First-principles data

When trigonal TiW<sub>3</sub>C<sub>2</sub>N<sub>2</sub> (P3m1, #156) (with the lattice vectors of CrW<sub>3</sub>C<sub>2</sub>N<sub>2</sub>) is calculated with AM05, the near-Fermi-level density of states (DOS, window half-width ≈ 0.2 eV) is 0.427 states/eV per atom and the highest spin magnetic moment among all atomic sites is 0.001 μ_B.

When tetragonal Pt<sub>3</sub>PdNi<sub>4</sub> (P4mm, #99) is calculated with PBEsol, the near-Fermi-level density of states (DOS, window half-width ≈ 0.2 eV) is 1.526 states/eV per atom, the spin polarization near the Fermi level is -49.38 %, the highest spin magnetic moment among all atomic sites is 0.759 μ_B, the MCA energy (positive for easy-axis anisotropy) is 0.431 meV per atom, the volumetric magnetocrystalline anisotropy K<sub>mc</sub> (positive for easy axis, negative for easy plane) is 5.409 MJ/m³ and the M<sub>orb</sub> for the most magnetic atomic species is 0.035 μ_B.

We ran PET-OMat-S (machine-learned potential) on tetragonal Cu<sub>3</sub>NbSe<sub>4</sub> (copper niobium selenide) (I-42m, #121) and found that its modulus of rigidity (Hill average) is 14.65 GPa, its Hill-averaged Young's modulus is 40.87 GPa, its elastic tensor component C<sub>11</sub> is 77.58 GPa, its elastic tensor component C<sub>12</sub> is 58.17 GPa, its elastic tensor component C<sub>13</sub> is 57.61 GPa and its elastic tensor component C<sub>33</sub> is 78.39 GPa.

When orthorhombic Mo<sub>2</sub>WPt<sub>6</sub>Cu<sub>3</sub> (Cmmm, #65) (ε<sub>biax</sub> = +1% in the (001) plane) is calculated with PET-OMat-S (machine-learned potential), the atomic volume is 15 Å^3/atom.

When orthorhombic ZnGaSnBi<sub>3</sub> (Imm2, #44) (+2.25% shear deformation between [001] and [100]) is calculated with PBEsol, the near-Fermi-level density of states (DOS, window half-width ≈ 0.2 eV) is 0.148 states/eV per atom, the E<sub>strained</sub> − E<sub>unstrained</sub> is 1.180 meV per atom and the tangential stress is 0.502 GPa.

When Sr2Zn4Ga3Sn (P-4m2) is calculated with r2SCAN, the atomic volume is 21 Å^3/atom.

When rhombohedral SrSnTi<sub>2</sub>O<sub>6</sub> (R3, #146) (with the lattice vectors of SrSnHf<sub>2</sub>O<sub>6</sub>) is calculated with PBEsol, the hole conductivity effective mass (directional harmonic mean) is 2.086 m₀, the modulus of rigidity (Hill average) is 21.66 GPa, the Hill-averaged Young's modulus is 52.66 GPa, the elastic tensor component C<sub>11</sub> is 120.7 GPa and the elastic tensor component C<sub>12</sub> is 50.10 GPa.

We ran r2SCAN on trigonal Mg<sub>3</sub>Cd<sub>2</sub>ZnTe<sub>6</sub> (P3m1, #156) and found that its computed bandgap is 1.6 eV.

When monoclinic N (nitrogen) (C2/c, #15) (under an applied pressure of 2 GPa) is calculated with DD-r2SCANH, the computed direct band gap is 13.89 eV. When N2 (Pa-3) is measured, the optical gap is 8.5 eV (film, 6 K, VUV absorption).

When tetragonal ReCr<sub>8</sub> (I4/mmm, #139) is calculated with PET-OMat-S (machine-learned potential), the ΔH<sub>f</sub> is 0.0 eV atom⁻¹.

When monoclinic K<sub>3</sub>Rb<sub>3</sub>H<sub>4</sub>Cl<sub>2</sub> (C2, #5) is calculated with r2SCAN+D4+SOC, the computed bandgap is 4.1 eV.

When orthorhombic V<sub>2</sub>Pd<sub>3</sub>Pt<sub>3</sub> (Pmmm, #47) is calculated with PBEsol+SOC, the near-Fermi-level density of states (DOS, window half-width ≈ 0.2 eV) is 0.911 states/eV per atom, the highest spin magnetic moment among all atomic sites is 0.387 μ_B and the largest single-atom μ<sub>orb</sub> (magnitude) is 0.012 μ_B.